Calculated properties

When VCr2 [#139] is calculated with GGA-PBEsol, the cell volume per atom is 11.7 A^3/atom. We ran GGA-PBEsol on Sc3MnCu2Pb3 [#38] and found that its cell volume per atom is 19.8 A^3/atom. We ran r²SCAN on ordered In0.75Al0.25Sb0.5As0.5 [#38] and found that its cell volume per atom is 30.2 A^3/atom. We ran r²SCAN on Ag8In2Ga [#12] and found that its cell volume per atom is 18.0 A^3/atom. When In2TiZnN [P4/mmm] is calculated with PET-OMat-S (machine-learned potential), the cell volume per atom is 18.4 A^3/atom. When ordered Sr0.5Ca0.5InAlTe0.5Se3.5 [#1] is calculated with r²SCAN, the cell volume per atom is 29.0 A^3/atom. When monoclinic fergusonite LuNbO4 is calculated with r²SCAN, the cell volume per atom is 11.9 A^3/atom. We ran SevenNet-0 (machine-learned potential) on Sc3RhGaAl2Sn2 [#38] and found that its cell volume per atom is 19.8 A^3/atom. When ordered Mg0.75Hg0.25Se [#215] is calculated with GGA-PBEsol, the cell volume per atom is 26.8 A^3/atom. We ran GGA-PBEsol on Ta2W3Mo4 [#164] and found that its cell volume per atom is 15.9 A^3/atom. When ordered Sr2Zn0.5Cd0.5Ge2OS6 [#81] is calculated with vdW-DF3-opt2, the cell volume per atom is 23.2 A^3/atom. When FeCo2Ni [#99] is calculated with MEAM (force field), the cell volume per atom is 11.3 A^3/atom. We ran GGA-PBEsol on CsICl6 [#166] and found that its cell volume per atom is 32.0 A^3/atom. When Ca5MgTe5S [#8] is calculated with r²SCAN, the cell volume per atom is 30.1 A^3/atom. When HfCoSi [I4/mmm] is calculated with GGA-PBEsol, the cell volume per atom is 14.3 A^3/atom. When ordered Cs0.75K0.25Au [#229] is calculated with MS2, the cell volume per atom is 36.8 A^3/atom. We ran r2SCAN+D4 on CuAsF5 [C2/c] (remark: not the ground state) and found that its cell volume per atom is 13.2 A^3/atom. When ceria (CeO2) is calculated with HSE, the cell volume per atom is 13.1 A^3/atom. Experiment gives it a volume of 13.18 Å³/atom (298 K, diffraction). We ran r²SCAN on KCdAs [P4/nmm] and found that its cell volume per atom is 27.6 A^3/atom. When SrCaPd2P2 [Pmm2] is calculated with GGA-PBEsol, the cell volume per atom is 20.4 A^3/atom. We ran GGA-PBEsol on CsTeSe3 [#14] and found that its cell volume per atom is 32.4 A^3/atom. When MnCo3Ru2 [Amm2] is calculated with SevenNet-l3i5 (machine-learned potential), the cell volume per atom is 11.9 A^3/atom. When MoRh4Pt4 [I4/mmm] is calculated with MACE-MPA-0 (machine-learned potential), the cell volume per atom is 14.9 A^3/atom. We ran GGA-PBEsol on Ti2GaN [#160] and found that its cell volume per atom is 12.7 A^3/atom. When ZnIr2Pd5 [#74] is calculated with r²SCAN, the cell volume per atom is 14.6 A^3/atom. We ran r²SCAN on MnPt2Cu6 [C2/m] (remark: not the ground state) and found that its cell volume per atom is 12.7 A^3/atom. We ran PET-MAD-S 1.6 (machine-learned potential) on ordered Sn0.2Ge0.8Se0.3S0.3Te0.4 [#38] and found that its cell volume per atom is 25.3 A^3/atom. When Sn2Si5 [#12] is calculated with HSE, the cell volume per atom is 23.8 A^3/atom. We ran MACE-MPA-0 (machine-learned potential) on HfSn3O8 [#3] and found that its cell volume per atom is 12.4 A^3/atom. When FrCs3H4O4 [#1] is calculated with HSE, the cell volume per atom is 19.8 A^3/atom. When Cs2H2SSe [#2] is calculated with GGA-PBEsol, the cell volume per atom is 30.9 A^3/atom. When SrPbH6 [R-3] is calculated with GGA-PBEsol, the cell volume per atom is 11.3 A^3/atom.